First-principles data

| crystal | space group | system | theory | theoretical lowest direct band-gap energy E_dir [eV] | measured |
|---|---|---|---|---|---|
| WMoSe2Te2 | P3m1 | at 3 GPa | HSE06 hybrid DFT | 1.750 | - |
| ordered Mg0.5Zn0.5O | #12 | ε = +2% along [001], all other strain components zero | revPBE | 2.561 | Mg0.5Zn0.5O (alloy, P63mc): band gap = 4.5 eV (film) |
| Ge4S2SeTe | #6 | - | HSE06@PBE | 1.240 | - |
| NaRbHI | #99 | - | PBE+D3(BJ) | 3.698 | - |
| ilmenite TiMgO3 | - | - | DFT (PBE) | 3.556 | band gap = 3.7 eV (geikielite) |
| B1 InN | - | - | SCAN | 1.259 | InN (P63mc): band gap = 0.7 eV (300 K, direct) |
| Nb2SrBa3O9 | #164 | - | HSE06@PBE | 4.973 | - |
| Ti2ZrBa3O9 | #164 | - | HSE06 hybrid DFT | 3.807 | - |
| AlIn2P2As | #44 | - | r2SCAN meta-GGA | 1.515 | - |
| ordered AlAs0.5Sb0.5 | #160 | +1.2% shear deformation between [0001] and [1-100] | HSE06@PBE | 1.074 | - |
| TiSiO4 | #109 | - | DFT (PBE) | 1.557 | - |
| β-Sn3N4 | #176 | - | DFT (PBEsol) | 0.150 | Sn3N4 (Fd-3m): band gap = 1.6 eV (powder, soft X-ray absorption and emission spectroscopy) |
| WSnO5 | #107 | - | HSE06@PBE | 3.984 | - |
| Sn3HfSe6S2 | - | sheet, in-plane εxx = εyy = +0.75% | PBE0@PBE | 1.684 | - |
| ordered Zr0.5Hf0.5O2 | #88 | - | DFT (PBEsol) | 4.243 | - |
| ZrP2S6 | #43 | same cell size and shape as TiP2S6 | DFT (PBEsol) | 2.022 | - |
| 2H-ZnS | - | (0001) in-plane biaxial strain of -1.2% | HSE06@PBE | 3.237 | unstrained ZnS (2H, P63mc): band gap = 3.91 eV (2 K, gap at Gamma) |
| ordered MgS0.625Se0.375 | #156 | - | WC | 2.623 | - |
| LaCaNaI6 | #149 | - | r2SCAN+rVV10 | 3.334 | - |
| 4H-SiC | P63mc | +4.5% biaxial strain in the (0001) plane | r2SCAN meta-GGA | 3.518 | unstrained SiC (3C, F-43m): smallest direct gap = 6.0 eV (298 K) |
| ordered Si0.5Ge0.5 | #164 | - | rSCAN | 0.420 | - |
| Al4GaInN6 | #8 | (100) in-plane biaxial strain of +1.6% | DFT (PBEsol) | 2.381 | - |
| AlGaInP3 | #156 | (0001) in-plane biaxial strain of -1% | GW (G0W0@LDA) | 1.938 | - |
| GeBi2S2Te2 | Cm | at 4 GPa | HSE06 hybrid DFT | 0.469 | - |
| Al2LaScO6 | #164 | - | GW (G0W0@PBE) | 5.508 | - |
| ordered In0.5Al0.5Sb | #156 | - | HSE06 hybrid DFT | 0.749 | - |
| SrSi6N8 | #44 | - | PBEsol+D3(BJ) | 3.376 | - |
| ordered Sn0.5Ge0.5O2 | #65 | +1% axial strain in the [100] direction | WC | 0.465 | - |
| CuAu-ordered Al0.5Ga0.5As | #115 | - | HSE06 hybrid DFT | 1.702 | - |
| TiO2 | #227 | - | GW (G0W0@LDA) | 5.646 | TiO2 (anatase, I41/amd): smallest direct gap = 3.5 eV |
| YSc2GaN4 | C2/m | -2.4% uniaxial strain along [001] | vdW-DF-cx | 0.271 | - |
| cubic ZrO2 | Fm-3m | - | rSCAN | 4.311 | ZrO2 (monoclinic, P21/c): smallest direct gap = 5.3 eV (electron energy loss spectroscopy) |